HSE06 gives FeCaOS (Cmc2_1, no. 36) a theoretical band gap of 3.1 eV. Experiment gives FeCaOS (polar hexagonal layered, CaZnOS type, P63mc) a band gap of 1.43 eV (powder, diffuse reflectance UV-visible spectroscopy).

HSE06 gives Ga5CoU (P4/mmm, no. 123) (+1.5% (001) biaxial strain) a theoretical band gap of 0.0 eV. When unstrained Ga5CoU (P4/mmm) is measured, the band gap is 0 eV (a metal, no gap).

HISS gives Sn2NbTaY2 (P-4m2, no. 115) (sheared by +4.5% between the [110] and [001] axes) a theoretical band gap of 0.0 eV.

PBEsol gives GaKGeO4 (I-4, no. 82) (under uniaxial strain of -3% in the [110] direction) a theoretical band gap of 2.1 eV.